Computed values

- FePtNi (space group P3m1), +1.6% (112̄0) biaxial strain: GGA-PBEsol magnetic moment 1.25 μB per atom
- Mn₃Ga (space group Pm3̄n), uniaxially strained by -0.5% along [111]: GGA-PBEsol a 4.478 Å, crystal density 8.677 g cm⁻³, mean NN distance 2.305 Å, minimum first-shell distance around Ga 2.502 Å, maximum distance from Ga to its first-shell neighbors 2.504 Å, average transverse strain 0.190 %; vs experiment: unstrained Mn3Ga (tetragonal, I4/mmm): density 7184 kg/m³ (300 K, from X-ray cell)
- ordered Al₀.₂₅In₀.₇₅As (space group P4̄3m): r²SCAN crystal density 5.173 g cm⁻³, mean NN distance 2.540 Å, a 5.995 Å, average nearest-neighbor distance at the 4-coordinate In site 2.636 Å
- Nb2O5 (space group Cmmm), +2.4% uniaxial strain along [100]: WC strain energy per atom 5.736 meV/atom, tension-positive uniaxial stress 5.619 GPa
- CdTiO2Se (space group P4/mmm): MACE-MPA-0 (machine-learned potential) average volume per atom 16.0 Å³/atom
- Ga₅InP₆ (space group P3m1): HSE06@PBE calculated minimum direct band gap 1.958 eV
- pyrite-type PdSe₂: GGA-PBEsol a 6.155 Å, crystal density 7.530 g cm⁻³, mean NN distance 2.487 Å; vs experiment: PdSe2 (distorted pyrite-type orthorhombic, Pbca): density 6.77 g/cm³
- ordered Hf₀.₅Ti₀.₅WSi₂ (space group Pmm2), external pressure of 10 GPa: r2SCAN+rVV10 density of states N(E) averaged over approximately EF ± 0.2 eV 0.349 states/eV per atom
- Mo₃VSe₄Te₄ (space group Cm), +1% axial strain along [100] at fixed cross-section: vdW-DF-C09 density of states N(E) averaged over approximately EF ± 0.4 eV 0.463 states/eV per atom
- ordered Sb₂S₁.₅Se₁.₅ (space group Pmc2₁), uniaxially strained by +2.4% along [001]: MACE-MPA-0+D3(BJ) (machine-learned potential) strain energy per atom 1.329 meV/atom, tension-positive uniaxial stress 0.659 GPa
- BiNiO₃ (space group R3c), -0.5% (0001) biaxial strain: PET-OMAD-S (machine-learned potential) strain energy per atom 0.520 meV/atom, average in-plane stress (tensile positive) -1.479 GPa
- AlN, +0.75% (0001) biaxial strain: GGA-PBEsol average volume per atom 10.6 Å³/atom; vs experiment: unstrained AlN (P63mc): volume 10.43 Å³/atom (diffraction)
- Fe₂Ni₂O (space group Cmmm), uniaxially strained by -0.75% along [001]: GGA-PBEsol calculated Eg 0.00 eV
- Ti₆GaBSb (space group P6̄), external pressure of 12 GPa: r²SCAN density of states N(E) averaged over approximately EF ± 0.2 eV 0.547 states/eV per atom
- InBaH₃ (space group Pm3̄m): SevenNet-0 (machine-learned potential) polycrystalline longitudinal sound velocity 2.671 km s⁻¹, isotropic aggregate VS 0.934 km s⁻¹, Debye temperature ΘD from the average sound velocity 125.4 K
- Hg2SSe (space group Pmc21): Stillinger-Weber (force field) average volume per atom 26.6 Å³/atom